Computed values

We ran r²SCAN+SOC on the Mo-Ag compound Mo$_{6}$Ag [Fmmm] and found that its computed energy gap is 0.00 eV.
We ran MACE-MPA-0 (machine-learned potential) on K3InBr4 [I4/mmm] (remark: without LO-TO splitting) and found that its highest-frequency Γ mode without LO–TO splitting is 108 cm^-1.
We ran HISS on a (010)-oriented surface of BaAu$_{2}$SnS$_{4}$ (barium gold tin sulfide) [I222] (slab thickness = 11.5 Å) and found that its computed energy gap is 2.81 eV.
We ran HISS on CaAl$_{2}$SiO$_{6}$ [Cc] and found that its computed width of the largest electronic gap close to E$_{F}$ is 7.761 eV and its computed energy gap between occupied and unoccupied states is 7.761 eV.
We ran r²SCAN+D3(BJ)-ATM on Ti3Se [P1] and found that its near-Fermi-level density of states (DOS, window half-width ≈ 0.4 eV) is 0.768 states/eV per atom.
We ran r2SCAN on a neutral germanium monovacancy in MgRuIrGe (magnesium ruthenium iridium germanide) [F-43m] (32 atoms per supercell) and found that its near-Fermi-level density of states (DOS, window half-width ≈ 0.4 eV) is 0.659 states/eV per atom.
We ran r²SCAN+rVV10 on Sb$_{2}$Se$_{2}$Te [R3m] and found that its cell length a is 4.116 Å and its c is 29.59 Å. Experiment gives Sb2Se2Te (R3m) a = 4.112, c = 29.495 Å (diffraction).
When iron on the palladium site in BaLa$_{2}$PdO$_{5}$ (barium lanthanum palladium oxide) [P4/mbm] (1 out of 4) is calculated with SCAN+rVV10, the net spin magnetization integrated over the cell is 3.999 μ_B and the maximum site-projected spin moment is 3.541 μ_B.
We ran MACE-MPA-0 (machine-learned potential) on MgMnSi (magnesium manganese silicide) [P4/nmm] and found that its formation energy per atom is -0.25 eV/atom.
When a sheet of HfSn2S6 [C2/m] (2 layers) is calculated with r²SCAN+D3(BJ), the ionization potential (IP) is 6.93 eV.
We ran PBEsol on selenium on the nitrogen site in Z-phase NbCrN (1 out of 8) and found that its near-Fermi-level density of states (DOS, window half-width ≈ 0.4 eV) is 0.452 states/eV per atom.
When Li$_{2}$TeS$_{3}$ [P2$_{1}$/c] is calculated with MACE-MPA-0+D3(BJ) (machine-learned potential), the V/N is 18.8 Å³/atom.
We ran HISS on a (010)-oriented surface of SrLaAgSTe$_{2}$ [Cmcm] (slab thickness = 7.2 Å) and found that its computed energy gap is 2.16 eV.
When Cd$_{8}$S$_{2}$O$_{3}$SeTe$_{2}$ [Pmm2] is calculated with SevenNet-0 (machine-learned potential) (remark: doubtful: it relaxed to a cell whose proportions differ from the given one's by over 8%), the Debye temperature derived from elastic moduli is 150.7 K.
We ran BEEF-vdW on a (11-20)-oriented surface of In$_{4}$P$_{3}$As [R3m] (slab thickness = 10.5 Å) and found that its computed energy gap is 0.99 eV.
When a (11-20)-oriented surface of La$_{2}$Pd$_{2}$SiAs [P-6m2] (slab thickness = 8.6 Å) is calculated with HSE06, the work function φ is 3.79 eV.